First-principles data

WMoS<sub>2</sub>Se<sub>2</sub> (space group P3m1), under biaxial strain of +2.4% in the (0001) plane, other dimensions fixed by HSE06@PBE -> calculated min. direct gap 1.847 eV; vs lab value: WMoS2Se2 (alloy, P63/mmc): optical gap = 1.74 eV (nanostructure, UV-Vis absorbance)
Ge<sub>3</sub>Si (space group P3m1) by GW (G0W0 from PBEsol) -> calculated min. direct gap 0.805 eV
wurtzite ZnSe by HSE06@PBE -> calculated min. direct gap 2.182 eV; vs lab value: band gap = 2.8 eV (wurtzite)
In<sub>4</sub>Ga<sub>2</sub>Se<sub>5</sub>S, isolated sheet, strained -1.5% along both in-plane axes by PBE0@PBE -> calculated min. direct gap 3.622 eV
TiGe (space group F-43m) by HSE06 -> calculated min. direct gap 0.746 eV
AlInN2 (space group R-3m), +2.25% uniaxial strain along [0001] by PBE -> calculated min. direct gap 1.607 eV; vs lab value: Al0.5In0.5N (alloy, wurtzite, P63mc): optical gap = 2.56 eV (film, sputtered on sapphire, degenerate n-type 10^20-10^21 cm-3, Burstein-Moss shifted)
KLiO (space group I4/mmm) by HSEsol -> calculated min. direct gap 2.812 eV
YScInN3 (space group P3m1), -1.5% biaxial strain in the (0001) plane by PW91 -> calculated min. direct gap 1.918 eV
Al<sub>2</sub>PAs (space group Pm), constrained to the Ga<sub>2</sub>PAs lattice by PBE0 -> calculated min. direct gap 2.698 eV
BaCd<sub>2</sub>S<sub>3</sub> (space group Cmmm), P = 1 GPa by RPBE -> calculated min. direct gap 0.861 eV
WSSe (space group P-6m2) by PBE+D3(BJ) -> calculated min. direct gap 0.977 eV; vs lab value: WSSe (alloy, P63/mmc): optical gap = 1.77 eV (1 layer, micro-photoluminescence peak)
InScO<sub>3</sub> (space group R3c) by PBE -> calculated min. direct gap 2.894 eV
ZnSiN<sub>2</sub> (space group R-3m) by PBEsol -> calculated min. direct gap 2.784 eV
Sb<sub>2</sub>Te<sub>2</sub>Se, isolated sheet by PBEsol -> calculated min. direct gap 0.906 eV
ZrGeSi<sub>2</sub>O<sub>8</sub> (space group P3), P = 8 GPa by PBE -> calculated min. direct gap 4.725 eV
Ba<sub>2</sub>SnTiO<sub>6</sub> (space group Fm-3m) by LDA -> calculated min. direct gap 2.675 eV
2H-SnS<sub>2</sub> (space group P-3m1) by HSE06 -> calculated min. direct gap 2.690 eV; vs lab value: smallest direct gap = 2.88 eV (CdI2 type (C6), direct transition, optical absorption)
WMoTe4 (space group P-6m2), at 4.5 GPa by GW (G0W0 from PBE) -> calculated min. direct gap 1.076 eV
W2Se3Te (space group Imm2), -3.6% biaxial strain in the (010) plane, other dimensions held by PBE+D3(BJ) -> calculated min. direct gap 0.819 eV
InAlO<sub>3</sub> (space group R3c), under biaxial strain of +4.5% in the (11-20) plane, other dimensions fixed by HSE06 -> calculated min. direct gap 3.610 eV
K<sub>2</sub>NaAlF<sub>6</sub> (space group Fm-3m) by HSE06@PBE -> calculated min. direct gap 9.085 eV
SrCd<sub>3</sub>F<sub>8</sub> (space group Pm-3m), P = 2 GPa by HSE06@PBE -> calculated min. direct gap 5.726 eV
WMo<sub>2</sub>S<sub>6</sub> (space group Cm) by PBE+D3(BJ) -> calculated min. direct gap 1.348 eV
Cs<sub>2</sub>Cd<sub>2</sub>Cl<sub>3</sub>I<sub>3</sub> (space group P-4m2) by HSE06 -> calculated min. direct gap 1.780 eV
MgO<sub>2</sub> (space group R-3m), shear strain of +1.8% between the [1-100] and [0001] directions by LDA -> calculated min. direct gap 2.536 eV; vs lab value: MgO2 (Pa-3): optical gap = 4.41 eV (nanostructure, UV-Vis absorption)
γ-Mg<sub>2</sub>SiO<sub>4</sub>, +1% uniaxial deformation along [001] by HSE06@PBE -> calculated min. direct gap 6.877 eV; vs lab value: unstrained Mg2SiO4 (Pnma): optical gap = 8.4 eV (optical absorption and reflectivity)
InGa4P5 (space group R3m) by PBE+D3(BJ) -> calculated min. direct gap 1.250 eV
BaCl<sub>2</sub> (space group P-3m1) by GW (G0W0 from PBE) -> calculated min. direct gap 7.256 eV
InAlSb<sub>2</sub> (space group P-4m2), P = 2 GPa by HSE06+D3(BJ) -> calculated min. direct gap 1.878 eV
t-ZrO<sub>2</sub>, -1% uniaxial deformation along [001] by HSE06@PBE -> calculated min. direct gap 6.120 eV; vs lab value: ZrO2 (tetragonal, P42/nmc): smallest direct gap = 5.87 eV (film, nanostructure, 5 nm layers in Al2O3 nanolaminate, Al2O3 absorption subtracted, optical transmission and reflection)
CaBi2O4 (space group Fd-3m) by PBE0@PBE -> calculated min. direct gap 3.496 eV
ZnTe (space group F-43m), under biaxial strain of +1.5% in the (110) plane, other dimensions fixed by HSE06@PBE -> calculated min. direct gap 1.999 eV; vs lab value: unstrained ZnTe (F-43m): band gap = 2.26 eV (298 K)